A sheet of Sc2Ge2Se5 (+2% biaxial strain in its plane) was studied in PET-OMAD-S (machine-learned potential), where its strain-induced change in total energy equals 5.169 meV atom⁻¹ and its average in-plane stress (tensile positive) equals 2.778 N/m.
Within PBEsol+D3(BJ), LiBeAs (P4/nmm) (+0.75% biaxial strain in the (110) plane) is found to have a lowest zone-centre optic mode frequency (negative when imaginary) of 111.7 1/cm.
Within PET-OMat-S+D3(BJ) (machine-learned potential), rhombohedral ScAlN₂ (#166) is found to have an enthalpy of formation of -1.70 eV per atom.
Within GFN1-xTB (tight binding), rhombohedral Ag₂ClI (#166) is found to have a lowest zone-centre optic mode frequency (negative when imaginary) of 60.81 1/cm.
As measured, FeB4 (Pnnm) has a volume of 7.28 Å³/atom (diffraction). Within PET-OMAD-S (machine-learned potential), FeB4 (Pnnm) is found to have a volume per atom of 7.0 Å3/atom.
Within PBEsol, rhombohedral perovskite lanthanum aluminate (at 12 GPa) is found to have a relative volume change of -5.292 %.
1T-SnSSe was studied in optB88-vdW, where its bulk modulus B equals 34 GPa.
trigonal Ga₂AsBi (#156) (-1% uniaxial strain along [1-100]) was studied in PBE, where its a equals 4.274 Å, its lattice parameter c equals 7.119 Å, its calculated density equals 6.199 g/cm³, its mean nearest-neighbor separation equals 2.577 Å, its d_min(Ga–first shell) equals 2.516 Å and its maximum first-shell bond length around gallium equals 2.783 Å.
tetragonal GaH₂F (#123) was studied in r²SCAN, where its volume per atom equals 11.2 Å3/atom.
In experiments on Se (P3121), the C33 is 74.1 GPa (hexagonal, single crystal, 300 K), the C44 is 18.3 GPa (at room temperature, on a single crystal), the Poisson's ratio is 0.27 (trigonal, isotropic value calculated from elastic data), the longitudinal speed of sound is 3350 m/s (293 K) and the Debye temperature is 150 K (hexagonal, determined at low temperature). In experiments on Se (amorphous), the transverse speed of sound is 0.96 km/s (290 K). trigonal selenium was studied in PBEsol (remark: doubtful: it relaxed to a cell whose proportions differ from the given one's by over 8%), where its C33 equals 103.2 GPa, its C44 equals 38.29 GPa, its Poisson's ratio (Hill) equals 0.224, its polycrystalline longitudinal elastic wave velocity v_l equals 3.188 km s⁻¹, its polycrystalline transverse sound velocity equals 1.902 km s⁻¹ and its elastic Debye temperature θ_D equals 217.2 K.
An ultrathin sheet of Hf₂ZrS₂Se₄ was studied in HSE06@PBE, where its calculated electronic band gap equals 1.67 eV.
Within PBE, Ti2SiGe (C2/m) (+2.4% biaxial strain in the (001) plane) is found to have a lowest zone-centre optic mode frequency (negative when imaginary) of 78.74 1/cm.
monoclinic NbReGe₂Si₂ (#8) (-1% biaxial strain in the (001) plane) was studied in PBEsol, where its volume per atom equals 14.2 Å3/atom.
monoclinic PtNiSi₂ (#6) was studied in SCAN (remark: doubtful: it includes the strain energy of another functional's geometry), where its enthalpy of formation equals -0.67 eV per atom.
tetragonal Mg₂SnSiN₄ (#82) (+2% biaxial strain in the (001) plane, other dimensions held) was studied in HSE06@PBE, where its calculated direct band gap equals 3.446 eV.
An ultrathin sheet of ZnAl₂O₄ (zinc aluminate) was studied in HSE06@PBE, where its calculated direct band gap equals 3.709 eV.
As measured, GaN (P63mc) has a volume of 11.52 Å³/atom (diffraction). Within r²SCAN, zinc-blende gallium nitride is found to have a volume per atom of 11.4 Å3/atom.
Mn2PBr (R3m) was studied in LDA, where its volume per atom equals 18.4 Å3/atom.
monoclinic YInB₂N₄ (#10) was studied in WC (remark: doubtful), where its harmonic mean of the directional hole effective masses equals 0.690 mₑ.
Within HSE03, a sheet of ZrSnS2Se2 (remark: doubtful) is found to have an electron affinity of 6.19 eV.
Experimentally, unstrained MnBi (P63/mmc) has a saturation moment per atom of 2.05 μB (5 K, SQUID magnetometry). hexagonal MnBi (manganese bismuth) (#194) (+2.4% biaxial strain in the (0001) plane) was studied in r²SCAN, where its net magnetic moment μ equals 1.83 μ_B/atom.
hexagonal InGaS₂ (#187) (-1.5% uniaxial strain along [1-100]) was studied in HSE06@PBE, where its calculated direct band gap equals 1.916 eV.
As measured, Si3N4 (P31c) has an optical gap of 5.6 eV (powder, diffuse reflectance edge). Within PBE+D3, α-silicon nitride (#159) is found to have a calculated direct band gap of 4.652 eV.
Experiment gives AgGaS2 (I-42d) an electronic permittivity of 5.7 (chalcopyrite) and a refractive index of 2.32 (chalcopyrite). Within PBE, chalcopyrite AgGaS2 (I-42d) (remark: doubtful) is found to have a mean clamped-ion dielectric constant of 7.224 and a long-wavelength refractive index n_∞ averaged over polarisation directions of 2.688.